SrGd2O4 (Pnma): calculated and measured properties

Curie-Weiss temperature: experiment: -6 K (orthorhombic) | calculated: DFT-r2SCAN -20 K
Volume: experiment: 15.12 Å³/atom (diffraction) | calculated: r2SCAN+rVV10 14.9 Å³/atom; DFT-HSE06 15.19 Å³/atom; PBE+U 15.59 Å³/atom; DFT-r2SCAN 15.13 Å³/atom